1. TiZrCN (R3m), -1.6% uniaxial strain along [1-100]: PET-OMAD-S (machine-learned potential) average volume per atom 10.8 Å³/atom
2. In₂GaAs₃ (I4/mmm): r²SCAN+rVV10 average volume per atom 21.4 Å³/atom
3. ordered TiNiGe₀.₂₅Si₀.₇₅ (Pm), [100] axis strained uniaxially by -0.5%: PET-OMat-S (machine-learned potential) average volume per atom 13.4 Å³/atom
4. TiTaFePt (F4̄3m): DFT-LDA average volume per atom 14.5 Å³/atom
5. PbSrBiSbO₆ (F4̄3m): MACE-MPA-0 (machine-learned potential) average volume per atom 15.8 Å³/atom
6. TiW₅ (C2/m): r2SCAN meta-GGA average volume per atom 15.8 Å³/atom
7. Ti3C2Si (P63/mmc), at 1.5 GPa: r²SCAN+rVV10 average volume per atom 11.9 Å³/atom; vs measured: Ti3C2Si (P63/mmc) at ambient pressure: volume = 11.96 Å³/atom (diffraction)
8. RuIrNi₄Al₂C (P4/mmm), [110] axis strained uniaxially by +1.2%: DFT (PBEsol) average volume per atom 11.6 Å³/atom
9. NbGe₇C₈ (P3m1): DFT (PBEsol) average volume per atom 12.2 Å³/atom
10. VCo₂Ga (Fm3̄m): DFT (PBEsol) average volume per atom 11.5 Å³/atom; vs measured: volume = 12.08 Å³/atom (diffraction)
11. W₂MoS₄Te₂ (Cm), [010] axis strained uniaxially by +2%: rev-vdW-DF2 average volume per atom 20.6 Å³/atom
12. Ag8In3Sn (R3m): HSE06 hybrid DFT average volume per atom 20.5 Å³/atom
13. ZrTa₅C₄ (P3m1): HSE06 hybrid DFT average volume per atom 13.5 Å³/atom
14. diindium triselenide (R3̄m), at 2 GPa: SG4 average volume per atom 22.8 Å³/atom; vs measured: In2Se3 (R-3m) at ambient pressure: volume = 27.85 Å³/atom (diffraction)
15. Pt₃Cu₂ (R3̄m), at 5 GPa: MEAM (force field) average volume per atom 13.8 Å³/atom
16. TiMoTaO₆ (P3̄1c), [112̄0] axis strained uniaxially by -3%: r2SCAN meta-GGA average volume per atom 11.2 Å³/atom
17. MnAgIn₂Te₄ (I4̄2m): PET-OMat-S (machine-learned potential) average volume per atom 35.2 Å³/atom
18. Cu₂ZnTiS₂Se₂ (P1): PET-OMat-S (machine-learned potential) average volume per atom 20.8 Å³/atom
19. ordered PbHgS₁.₅Se₀.₅ (R3m): DFT (PBEsol) average volume per atom 23.5 Å³/atom
20. Ge2TeS3 (C2), +0.5% uniaxial strain along [010]: PET-OMat-S+D3(BJ) (machine-learned potential) average volume per atom 25.8 Å³/atom
21. ordered Cd₀.₅Zn₀.₅S₀.₅Se₀.₅ (P6₃mc), (101̄0) biaxial strain, ε = -1%: HSE06 hybrid DFT average volume per atom 24.0 Å³/atom
22. Y₃Co₇Pt₂ (R3̄m): MACE-MPA-0 (machine-learned potential) average volume per atom 15.6 Å³/atom
23. MgSn3O4 (I4mm): rVV10 average volume per atom 18.2 Å³/atom
24. C₆H₁₂O₆Re₂S₂ (P1̄), at 2 GPa: rVV10 average volume per atom 10.0 Å³/atom; vs measured: C6H12O6Re2S2 (P-1) at ambient pressure: volume = 11.32 Å³/atom (173 K, diffraction)